We ran r²SCAN on β-MoSi2 (P6222) and found that its lattice parameter a is 4.587 Å, its lattice parameter c is 6.578 Å, its D_calc is 6.322 g cm⁻³, its mean nearest-neighbour distance is 2.556 Å and its separation of the closest pair of atoms is 2.550 Å. In the lab, MoSi2 (P6222) shows a = 4.613 Å (C40) and a density of 6.32 g/cm³ (β, CrSi2 type). We ran PBE on ErP (Fm-3m, cubic) and found that its lattice parameter a is 5.644 Å. When it is measured, a = 5.595 Å. When a Hg_In center in InSb-I (doped with 12.5% mercury) is calculated with PBEsol, the lattice parameter a is 6.502 Å, the average distance from the impurity site to the 4 nearest atoms is 2.769 Å and the change in average atomic volume is -0.896 %. When Ti3Pd5 (P4/mmm, tetragonal) is calculated with PBE, the lattice parameter a is 3.302 Å and the lattice parameter c is 11.52 Å. In experiments on it, a = 3.263, c = 11.436 Å (tetragonal tP8). We ran PBE on PdPt3 (Pm-3m) and found that its lattice parameter a is 3.958 Å, its D_calc is 18.52 g cm⁻³, its mean nearest-neighbour distance is 2.799 Å and its separation of the closest pair of atoms is 2.799 Å. When Ti substituting for Zr in ZrSnS4 (P-3m1) (1 in 4) is calculated with r2SCAN+D3(BJ), the lattice parameter a is 3.637 Å, the lattice parameter c is 11.73 Å, the average distance from the impurity site to the 6 nearest atoms is 2.460 Å and the change in average atomic volume is -1.885 %. When TiNbO4 (F222, orthorhombic) is calculated with PBEsol, the lattice parameter a is 5.518 Å, the lattice parameter b is 5.519 Å, the lattice parameter c is 9.559 Å, the D_calc is 4.673 g cm⁻³, the mean nearest-neighbour distance is 1.987 Å and the mean nearest-neighbour (NN) distance of titanium for a coordination number of 6 is 1.994 Å. We ran PBE on an I_Se center in rock-salt LaSe (site fraction 1/16) and found that its lattice parameter a is 6.127 Å, its average distance from the impurity site to the 6 nearest atoms is 3.193 Å and its change in average atomic volume is 1.140 %. When a Sc_Zr center (6-fold site) in Zr2Mo2C3Si (P63mc, hexagonal) (doped with 25% scandium) is calculated with r²SCAN, the lattice parameter a is 3.189 Å, the lattice parameter c is 23.22 Å, the average distance from the impurity site to the 6 nearest atoms is 2.317 Å and the change in average atomic volume is -0.779 %. We ran r²SCAN on GeSi3 (P3m1) and found that its lattice parameter a is 3.870 Å and its lattice parameter c is 6.391 Å. When Sb substituting for Se (site 2 of 6) in MgCd4ZnSe6 (Pm) (1 in 12) is calculated with LDA, the lattice parameter a is 7.273 Å, the lattice parameter b is 4.163 Å, the lattice parameter c is 10.45 Å, the average distance from the impurity site to the 4 nearest atoms is 2.703 Å and the change in average atomic volume is 1.461 %. We ran PBEsol on Ag substituting for Pt in PdPtSi2 (P21/m) (12.5% Ag) and found that its lattice parameter a is 5.566 Å, its lattice parameter b is 3.546 Å, its lattice parameter c is 6.005 Å, its average distance from the impurity site to the 10 nearest atoms is 2.693 Å and its change in average atomic volume is 0.614 %.